NbMo3Se8 [P-6m2] / GFN1-xTB (tight binding) (remark: doubtful: it relaxed to a cell whose proportions differ from the given one's by over 8%; without LO-TO splitting) / highest Γ-point phonon frequency 295 cm⁻¹
WZ InP, +3.6% uniaxial strain parallel to [0001] / GGA-PBEsol / strain energy 11.43 meV per atom / σ (uniaxial, tension positive) 4.012 GPa
Li8SiO6 [P6_3cm], sheared by +1.5% between the [11-20] and [1-100] axes / rigid-ion Morse (force field) / strain energy 0.263 meV per atom / shear stress σ_s 0.607 GPa
Ga2TeSe, nanosheet / GGA-PBEsol (remark: doubtful) / E_vac − E_CBM 4.17 eV
indium telluride InTe [R3m] / SevenNet-0+D3(BJ) (machine-learned potential) / G_H 7.26 GPa / polycrystalline Young's modulus (Hill) 19.67 GPa / second-order elastic constant C11 44.77 GPa / second-order elastic constant C12 20.44 GPa / second-order elastic constant C13 11.22 GPa / second-order elastic constant C33 33.01 GPa
sodium cadmium phosphide NaCdP [P6_3mc] / GGA-PBEsol / cell volume per atom 25.0 Å3/atom
WSTe [P-3m1] / PBE+D3(BJ) / ΔH_f -0.44 eV per atom
NbNO5 [P4/nmm] / GGA-PBEsol / compression modulus 154 GPa
ScGaO3 [R3c], on the lattice of ScAlO3 / HSE / calculated E_g^dir 6.678 eV
AlGaBN3 [P3m1], with the lattice vectors of InAlBN3 / GGA-PBEsol / calculated bandgap 2.17 eV
indium gallium aluminum arsenide InGaAlAs3 [Cm] / SevenNet-0 (machine-learned potential) / lowest ω_opt(Γ) (< 0 if imaginary) 66.32 cm⁻¹
Zn3Mg3S5Se [P3m1], -2.25% uniaxial strain parallel to [11-20] / GGA-PBE / effective mass of electrons 0.20 m0
Ru4CoPtNi2 intermetallic [P4/mmm] / GGA-PBE (remark: doubtful: it includes the strain energy of another functional's geometry) / ΔH_f 0.16 eV per atom
Zn2SeTe [R3m], -2% uniaxial strain parallel to [0001] / GGA-PBEsol / cell volume per atom 24.9 Å3/atom
Sc6HgAlC2 [P4/mmm] / LDA (VWN) / calculated bandgap 0.00 eV
Zn2SSe [P3m1], -1% uniaxial strain parallel to [0001] / GGA-PBEsol / cell volume per atom 20.7 Å3/atom
Au2In3Sn intermetallic [R-3m], 25% unlike-species pairs, R-3m ordering / GGA-PBEsol / cell volume per atom 23.6 Å3/atom
lead tin titanium oxide Pb2SnTiO6 [R3m] / SevenNet-l3i5 (machine-learned potential) / ΔH_f -1.83 eV per atom
Bi2Se2Te, nanosheet / GGA-PBE / lowest ω_opt(Γ) (< 0 if imaginary) 38.61 cm⁻¹
rutile TiO2 [P42/mnm] / PET-OMat-S (machine-learned potential) / lowest ω_opt(Γ) (< 0 if imaginary) -118.7 cm⁻¹
scandium chromium hydride ScCrH2 [Pmmm], +1% uniaxial strain parallel to [001] / GGA-PBEsol / electronic density of states near the Fermi level (within about 0.2 eV) 0.441 states/eV per atom / average band velocity magnitude at E_F 3.140 10⁵ m/s / spin polarization ratio near the Fermi energy -11.20 % / highest spin magnetic moment among all atomic sites 1.719 μB / strain energy 0.429 meV per atom / σ (uniaxial, tension positive) 1.030 GPa
Nb3WO8 [Cmmm], +1.5% biaxial strain in the (100) plane, other dimensions held / r²SCAN (remark: doubtful) / strain energy 9.568 meV per atom
Co5PdNi intermetallic [Cm], under biaxial strain of +1% in the (001) plane / GGA-PBE / calculated bandgap 0.00 eV
gallium aluminum phosphide Ga2AlP3 [P3m1] / PET-OMAD-S+D3(BJ) (machine-learned potential) / compression modulus 85 GPa
AgRu3 intermetallic [Pm-3m], with the lattice vectors of Ru3Rh / PBE+D3(BJ) / calculated bandgap 0.00 eV
PtAg intermetallic [P-6m2] / EAM (force field) / cell volume per atom 15.5 Å3/atom
indium gallium arsenide InGa5As6 [P3m1] / PBEsol0 / calculated bandgap 1.47 eV
indium gallium selenide InGaSe2, nanosheet, +0.75% in-plane biaxial strain / MACE-MPA-0 (machine-learned potential) / strain energy 0.916 meV per atom / mean in-plane stress (σ_xx + σ_yy)/2 (negative in compression) 0.565 N/m
half-Heusler ZnLiP, under biaxial strain of -1% in the (001) plane / GGA-PBEsol / cell volume per atom 15.0 Å3/atom; vs observed: unstrained ZnLiP (F-43m): volume = 16.08 Å³/atom (diffraction)
molybdenum chromium carbide MoCrC2 [P-3m1] / LAK / ΔH_f 0.26 eV per atom
zinc gallium aluminum oxide Zn6GaAl3O12 [Cm], under biaxial strain of +2% in the (001) plane / r²SCAN / first-shell Al bond distance (max.) 2.062 Å / strain component in the direction normal to (001) -2.175 %
MoSSe, nanosheet / HSE (remark: doubtful) / E_vac − E_CBM 4.18 eV